Computed values

Crystal & Symmetry & System & experimental value & Functional & Remark & Electron affinity [eV] \\
\hline
geikielite (magnesium metatitanate) & - & (101̄1) surface, 4.2 Å film & - & PBEsol & - & 1.96 \\
rhombohedral uranyl difluoride & R3̄m & 2D form, 3 layers & - & SOGGA & - & 6.28 \\
InMnF3 & Ama2 & (100) surface, 4.1 Å film & - & PBEsol & not the ground state & 2.99 \\
SrZrO3 & C2/c & (010) surface, 10.0 Å film & - & HSE06 & - & 1.31 \\
tetragonal CsAuH₃(100) slab & I4/mmm & 12.5 Å film & - & HSEsol & - & 1.96 \\
rhombohedral Cd₅STe₄(112̄0) slab & R3m & 4.5 Å film & - & r²SCAN & - & 3.34 \\
trigonal Y₂SSeH₂(112̄0) slab & P3̄m1 & 5.6 Å film & - & HISS & - & 2.67 \\
tetragonal TlInF₃(100) slab & I4/mmm & 4.3 Å film & - & HSE06 & - & 2.44 \\
monoclinic ScSb₃Se₄Te₂ & Pm & 2D form, 2 layers & - & MVS & doubtful & 3.53 \\
Sn2PtS5Se & - & neutral Sn vacancy (next to 6 S) in a sheet, 27-atom cell & - & PBEsol & doubtful & 4.61 \\
orthorhombic tin sesquiselenide(010) slab & Pnma & 4.0 Å film & - & HSE03 & - & 3.54 \\
orthorhombic CsK₂Br₃(010) slab & Immm & 10.3 Å film & - & HSE06 & - & 1.22 \\
tetragonal sodium metagallate(110) slab & I4̄2d & 5.5 Å film & - & LDA & - & 3.35 \\
rhombohedral potassium tribromide(101̄0) slab & R3̄m & 10.7 Å film & - & HISS & - & 3.78 \\
orthorhombic CdZn₄S₅(100) slab & Imm2 & 7.7 Å film & - & r2SCAN+D3(BJ) & - & 3.54 \\
orthorhombic Rb₂PtAs₂(100) slab & Cmcm & 6.6 Å film & - & r²SCAN & - & 0.91 \\
Cs2HgF4 & I4/mmm & (001) surface, 14.2 Å film & - & WC & - & 2.31 \\
trigonal Ga₂Al₂P₃As(112̄0) slab & P3m1 & 9.7 Å film & - & HSE06 & - & 3.69 \\
hexagonal magnesia(112̄0) slab & P6₃mc & 4.9 Å film & MgO (Fm-3m): electron affinity = 0.85 eV & HISS & - & 1.93 \\
monoclinic Rb₂VF₂Cl₄(110) slab & C2/m & 22.4 Å film & - & PBEsol & - & 5.09 \\
rhombohedral KRhF₆(112̄0) slab & R3̄ & 11.2 Å film & - & r²SCAN & - & 7.98 \\
tetragonal Cd₂SeTe(100) slab & P4/nmm & 4.2 Å film & - & vdW-DF3-opt2 & - & 4.43 \\
LiGaSi₂O₆ clinopyroxene(001) slab & C2/c & 7.4 Å film & - & HISS & - & 3.09 \\
trigonal InGa₂AlP₄(112̄0) slab & P3m1 & 7.8 Å film & - & PBEsol & - & 3.92 \\
GeSe & R-3m & sheet, 3 layers & GeSe (Pnma): electron affinity = 4.27 eV (ionisation energy less the band gap) & r2SCAN+rVV10 & doubtful & 3.55 \\
orthorhombic K₂TlPO₄(100) slab & Imm2 & 14.2 Å film & - & HISS & - & 2.33 \\
tetragonal BaGd₂PdO₅(101) slab & P4/mbm & 8.7 Å film & - & HSE06 & - & 2.59 \\
tetragonal Be₂Zn₃SSe₄(100) slab & I4̄m2 & 3.8 Å film & - & PBEsol & - & 2.92 \\
orthorhombic GaAl₂As₃(100) slab & Pmn2₁ & 6.0 Å film & - & TASK & - & 4.58 \\
tetragonal Li₄IrO₄(110) slab & I4/m & 10.1 Å film & - & r2SCAN+D3(BJ)-ATM & not the ground state & 3.50 \\
InGaAs₂ & - & slab model of the (110) surface, about 8 Å thick & - & MS0 & - & 3.83 \\
LaPTe & - & (010) film, about 8 Å thick (on the ordered crystal's own axes), with S for the outermost Te & - & PBEsol & - & 3.78 \\